First-principles data

* Y2ScInN4 [Pmm2], -3.6% uniaxial strain along [001]: DFT-LDA theoretical smallest direct gap 0.583 eV
* ZnAgIn [P4/nmm], on the lattice of AuAgIn: HSE06 hybrid DFT D(E) averaged from about 0.2 eV below to about 0.2 eV above EF 0.226 states/eV per atom
* Ga3NP2 [C222]: HSE06 hybrid DFT atomic volume 17.0 A^3/atom
* MgBaTe2 [R3m]: DFT-LDA theoretical energy band gap 1.32 eV
* Sr4BaN2Se2 [C2/m], fixed BaSr4N2S2 cell: r²SCAN+D3(BJ) (remark: doubtful) mean high-frequency relative permittivity 5.664, direction-averaged n(0) 2.380
* Pd3Pt2 [I4/mmm]: HSE06 hybrid DFT D(E) averaged from about 0.2 eV below to about 0.2 eV above EF 1.330 states/eV per atom
* MgHg7SSe7 [P3m1]: r2SCAN meta-GGA lattice parameter a 4.331 Å, c-axis length 28.29 Å, ρ_calc 7.275 g/cm3, average nearest-neighbor distance 2.638 Å
* SnCa2GeP4 [I-4]: r2SCAN meta-GGA formation energy from the elements -0.61 eV atom⁻¹
* PbVAsO6 [P312]: PET-OMat-S (machine-learned potential) lowest zone-center optical phonon frequency (negative if imaginary) 18.89 1/cm
* RhNaSe2 [R-3m], fixed NaRhS2 cell: PBEsol+DMFT largest paramagnetic-state d-shell local moment at long times 0.000 μB, largest instantaneous d-shell moment m_inst 1.150 μB
* BeMgGe2As4 [I-4]: HSE06 hybrid DFT electron band mass 0.21 mₑ
* CuLaSi [P63/mmc]: r2SCAN meta-GGA D(E) averaged from about 0.2 eV below to about 0.2 eV above EF 0.407 states/eV per atom
* gamma-InSe, under 4.5 GPa: r²SCAN+D3(BJ) relative volume variation -10.72 %
* V2Cu2MgBaO8 [P-3]: DFT (PBEsol) (remark: doubtful) electron band mass 5.84 mₑ
* FeNi [C2/m]: WC magnetic moment per atom 1.56 μB per atom [observed: FeNi (alloy, Fm-3m): saturation moment per atom = 1.64 μB (magnetic induction)]
* AlInSb2 [P2/m]: DFT (PBEsol) D(E) averaged from about 0.2 eV below to about 0.2 eV above EF 0.504 states/eV per atom, average vF 8.216 10⁵ m/s, Voigt–Reuss–Hill shear modulus 12.68 GPa, modulus of elasticity (Hill average) 35.38 GPa, Poisson's ratio (Voigt–Reuss–Hill average) 0.396, polycrystalline P-wave velocity 3.444 km s⁻¹
* TiPSe [Immm]: r²SCAN+SOC atomic volume 16.7 A^3/atom
* Hf3ScO2S2 [P3m1]: SevenNet-0 (machine-learned potential) (remark: doubtful: it relaxed to a cell whose proportions differ from the given one's by over 8%) lowest zone-center optical phonon frequency (negative if imaginary) 49.26 1/cm
* AgAuSe2 [C2/m]: HISS (remark: doubtful: it relaxed to a cell whose proportions differ from the given one's by over 8%) theoretical energy band gap 0.80 eV
* Sn3Si2Ge [Imm2], -1.5% biaxial strain in the (001) plane, other dimensions held: PBE0-1/3 theoretical smallest direct gap 2.371 eV, energy difference ΔE with respect to the unstrained lattice 5.877 meV/atom, mean in-plane stress σ∥ (positive = tensile) -2.436 GPa
* Ca4AsSbO [I4mm], biaxial ε∥ = +0.8%, (100) plane: evGW@r²SCAN theoretical smallest direct gap 2.884 eV
* Ga2Al2P3Bi [P3m1]: DFT-LDA formation energy from the elements -0.32 eV atom⁻¹
* ZnAuAg2Ba [I4mm]: r2SCAN meta-GGA formation energy from the elements -0.34 eV atom⁻¹
* SnMgO3 [Cmcm]: r2SCAN meta-GGA formation energy from the elements -2.16 eV atom⁻¹